Simulation summary

layered LiCoO2 in R-3m, (11-20) surface, 8.4 Å film
functional: LAK
ionization potential: 4.9 eV

trigonal lanthanum yttriate in P-3m1, trigonal, (11-20) face, 7.5 Å thick
functional: LDA
ionization potential: 4.4 eV

monoclinic Hf3Zr2S10 in C2/m, monoclinic, 2D sheet, 1-layer-thick film
functional: vdW-DF-C09
ionization potential: 6.3 eV

orthorhombic CsHClF in Ima2, orthorhombic, (010) face, 6.9 Å thick
functional: LDA
ionization potential: 6.9 eV

rhombohedral InGaS2 in R3m, rhombohedral, 2D sheet, 4L
functional: HSE06@PBE
remark: doubtful
ionization potential: 5.6 eV

CdCl2 in P-4m2, sheet, 2 layers
functional: PBEsol+D3(BJ)
ionization potential: 7.6 eV

cubic aluminium antimonide, (110) face, 4.4 Å thick
functional: PBE
ionization potential: 4.9 eV
measured: ionisation energy = 5.22 eV (single crystal, (110) face, 2e+17 carriers per cm³, 300 K, p-type, photoemission threshold)

rhombohedral LiMgH3 in R3c, rhombohedral, (11-20) face, 7.4 Å thick
functional: PBE
ionization potential: 5.4 eV

aluminium arsenide, film with its surfaces parallel to the (110) planes, approximately 8 Å thick, with Sb on the outermost As sites
functional: PBE0@PBE
ionization potential: 5.4 eV

SnS in Pnma, (010) surface, 8.0 Å film
functional: PBEsol
ionization potential: 5.1 eV
measured: SnS (Pnma): ionisation energy = 4.71 eV (single crystal, 300 K, XPS)

monoclinic Cu3In2AlO6 in C2/m, monoclinic, (100) face, 7.0 Å thick
functional: SCAN
ionization potential: 5.7 eV

Bi2Te2Se in R-3m, sheet, 3 layers
functional: LAK
ionization potential: 4.9 eV

rutile titanium(IV) oxide in P4_2/mnm, tetragonal, (001) face, 7.4 Å thick
functional: HSE06
ionization potential: 6.6 eV
measured: ionisation energy = 7.36 eV (single crystal, (001) face, photoelectron spectroscopy)

tetragonal Pb2SSe in P4/mmm, tetragonal, (110) face, 12.0 Å thick
functional: LDA
ionization potential: 4.6 eV

monoclinic hafnium zirconate in Pc, monoclinic, (010) face, 5.2 Å thick
functional: PBE0@PBE
ionization potential: 8.9 eV

Y2O3 in Pbcn, (010) surface, 8.7 Å film
functional: rSCAN
ionization potential: 5.6 eV

Sn2PtS3Se3, neutral Se vacancy (site 1 of 3) in a sheet, 27-atom cell
functional: PBEsol
remark: doubtful
ionization potential: 5.3 eV

monoclinic GaAl4P4As in Cm, monoclinic, (010) face, 5.9 Å thick
functional: PBE
ionization potential: 5.5 eV

Sn2PtSSe5 in Cm, sheet, 2 layers
functional: rev-vdW-DF2
remark: doubtful
ionization potential: 5.9 eV

trigonal MoSeTe in P-3m1, trigonal, 2D sheet, 2L
functional: HSE06@PBE
ionization potential: 5.5 eV

rhombohedral InGa4P3As2 in R3m, rhombohedral, (11-20) face, 4.0 Å thick
functional: PBEsol
ionization potential: 5.4 eV

W4Te5Se3, sheet
functional: HSE06@PBE
remark: doubtful
ionization potential: 4.7 eV

monoclinic hafnium titanate in C2/m, monoclinic, (100) face, 15.4 Å thick
functional: PBEsol
ionization potential: 6.1 eV

polar orthorhombic hafnium(IV) oxide in Pca2_1, orthorhombic, (010) face, 5.0 Å thick
functional: PBEsol
ionization potential: 7.2 eV

orthorhombic GaB2As3 in Imm2, orthorhombic, (100) face, 7.2 Å thick
functional: PBE0@PBE
ionization potential: 5.8 eV

monoclinic indium(II) selenide, 2D sheet, 1-layer-thick film
functional: PBE+D3(BJ)
ionization potential: 5.4 eV

PbSnS2 in Pmc21, (110) surface, 14.8 Å film
functional: LDA
ionization potential: 5.0 eV

wurtzite AlN in P63mc, (10-10) surface, 13.5 Å film
functional: PBE
ionization potential: 5.6 eV
measured: AlN (P63mc): ionisation energy = 9.5 eV (air-exposed epitaxial film, unchanged after sputter and anneal, synchrotron ARUPS)

cubic magnesium monoxide in Fm-3m, cubic, (001) face, 12.6 Å thick
functional: PBE
ionization potential: 5.2 eV
measured: MgO (Fm-3m): ionisation energy = 6.7 eV (MIES)

beta-trisilicon tetranitride in P6_3/m, hexagonal, (0001) face, 4.4 Å thick
functional: PBEsol
ionization potential: 5.9 eV

tetragonal Sn3GeO4 in I4mm, tetragonal, 2D sheet, 2L
functional: LDA
ionization potential: 4.9 eV

rhombohedral In2SeS in R3m, rhombohedral, 2D sheet, 3L
functional: rev-vdW-DF2
remark: doubtful
ionization potential: 6.0 eV